Simulation summary

BaSb2O6 (barium antimonate) (P-31m, no. 162) | GW (G₀W₀@PBE) | calculated E_gap: 4.74 eV
ordered InSb0.75P0.25 (P-43m, no. 215) | HSE06 | calculated E_gap: 0.24 eV
ordered Si0.5Ge0.5(001) slab (Pmma, no. 51), hydrogen-terminated film, 22.2 Å thick | HSEsol | calculated E_gap: 1.28 eV [lab value: Si0.5Ge0.5 (alloy, amorphous): optical gap 1.45 eV (film, hydrogenated a-Si,Ge:H, about 50 at.% Ge, glow discharge, Tauc plot)]
pyrite-type magnesium fluoride(001) slab, 10.0 Å thick film | PBE0@PBE | calculated E_gap: 8.44 eV [lab value: bulk MgF2 (P42/mnm): band gap 12.4 eV (reflectance)]
YAl3N4 (C2/m, no. 12) | HSE06@PBE | calculated E_gap: 3.13 eV
ZnTe (zinc telluride), (110) slab, 6.4 Å thick film | PW91 | calculated E_gap: 1.49 eV [lab value: bulk ZnTe (F-43m): band gap 2.26 eV]
Ge4Si3C(11-20) slab (R3m, no. 160), 5.6 Å thick film | r²SCAN | calculated E_gap: 0.00 eV
MgZn2Te3, thin film exposing the (100) face, ~11 Å thick ({110} of the parent cubic lattice), outermost Te replaced by Se | PBE+D4 | calculated E_gap: 1.61 eV
FeRu3(0001) slab (P63/mmc, no. 194), 10.4 Å thick film | RPBE (remark: doubtful) | calculated E_gap: 0.00 eV
cuprite copper(I) oxide(111) slab, 7.4 Å thick film | PBEsol+D3 | calculated E_gap: 0.69 eV [lab value: bulk Cu2O (cuprite, Pn-3m): band gap 2.0 eV]
GeO2 (germania), thin film exposing the (001) face, roughly 9 Å in thickness, outermost O sites occupied by Se | PBE | calculated E_gap: 0.00 eV
ordered GaP0.5As0.5 (P3m1, no. 156) | HSE06@PBE | calculated E_gap: 1.62 eV [lab value: GaP0.5As0.5 (alloy, F-43m): band gap 2.0 eV (300 K)]
HfSe(11-20) slab (P-6m2, no. 187), 7.0 Å thick film | r²SCAN (remark: doubtful: the gap is so narrow that the bands may be crossed or inverted) | calculated E_gap: 0.14 eV
InGaNSb(11-20) slab (R3m, no. 160), 7.8 Å thick film | PBEsol (remark: doubtful: the gap is so narrow that the bands may be crossed or inverted) | calculated E_gap: 0.10 eV
ferroelectric LN (R3c, no. 161) | PBE | calculated E_gap: 3.53 eV [lab value: band gap 4.09 eV (UV absorption edge)]
AlB3P2As2(11-20) slab (R3m, no. 160), 8.5 Å thick film | HSE06 | calculated E_gap: 1.11 eV
BaPbHf2O6 (P4/mmm, no. 123) | vdW-DF-C09 | calculated E_gap: 3.38 eV
PbBr2 (lead(II) bromide) (P63mc, no. 186), two-dimensional structure, 4 monolayers | HSE06@PBE | calculated E_gap: 3.39 eV [lab value: bulk PbBr2 (Pnma): optical gap 3.93 eV (8 K, two-photon excitation spectroscopy)]
ScCu3In2O6 (C2/m, no. 12) | PBE+U | calculated E_gap: 1.24 eV
Ag5PS4Cl2 (Amm2, no. 38) | HSE06@PBE | calculated E_gap: 2.62 eV [lab value: band gap 2.71 eV (powder, UV-vis-NIR diffuse reflectance)]
beta-silicon nitride(0001) slab, 5.8 Å thick film | RPBE | calculated E_gap: 2.32 eV [lab value: bulk Si3N4 (amorphous): band gap 5.0 eV (approximate value)]
TiS2 (titanium(IV) sulfide) (Pca21, no. 29), (110) slab, 12.7 Å thick film | HSE03 | calculated E_gap: 1.24 eV [lab value: bulk TiS2 (C6 (CdI2 type), P-3m1): optical gap 0.7 eV (298 K, near-stoichiometric, slightly Ti-rich)]
Ge3C(11-20) slab (R3m, no. 160), 7.1 Å thick film | LDA | calculated E_gap: 0.00 eV
KYS2 (R-3m), (11-20) surface, 6.1 Å film | r²SCAN | calculated E_gap: 2.17 eV [lab value: KYS2 (R-3m): band gap 4.01 eV (doped, band edge in photoluminescence excitation)]